{"compound": "YGaAl4N6", "space_group": "Cm", "system": "+1% biaxial strain in the (001) plane", "method": "PBE0@PBE", "computed band gap [eV]": 4.55}
{"compound": "Ga2Sb3N4As", "space_group": "Imm2, no. 44", "method": "HSE03", "computed band gap [eV]": 0.00}
{"compound": "MgZnO2", "space_group": "R3m", "system": "+1.2% biaxial strain in the (0001) plane", "method": "PBE0@PBE", "computed band gap [eV]": 4.15, "experiment": "MgZnO2 (alloy, P63mc): band gap = 4.5 eV (film)"}
{"compound": "SnGa2Cd3O8", "space_group": "Cm, no. 8", "system": "+2% (100) biaxial strain", "method": "PBE0@PBE", "computed band gap [eV]": 2.53}
{"compound": "β-Ag2Te", "space_group": "P21/c", "system": "-4.5% biaxial strain in the (010) plane", "method": "HSEsol", "computed band gap [eV]": 0.00, "experiment": "unstrained Ag2Te (P21/c): band gap = 0.01 eV (absorption derived from THz-to-UV reflectivity)"}
{"compound": "Ga3P2N", "space_group": "Cc, no. 9", "system": "ε = -2.4% along [010], all other strain components zero", "method": "DFT-PBE", "computed band gap [eV]": 1.06}
{"compound": "ZrBaO3", "space_group": "P4mm, no. 99", "system": "same cell size and shape as BaTiO3", "method": "GW (G0W0@PBE)", "computed band gap [eV]": 4.88, "experiment": "unstrained ZrBaO3 (cubic perovskite, Pm-3m): band gap = 5.3 eV"}
{"compound": "Nb2Se5", "space_group": "I4/mmm, no. 139", "system": "under 3 GPa", "method": "GFN1-xTB (tight binding)", "remark": "doubtful: it relaxed to a cell whose proportions differ from the given one's by over 8%", "computed band gap [eV]": 0.00}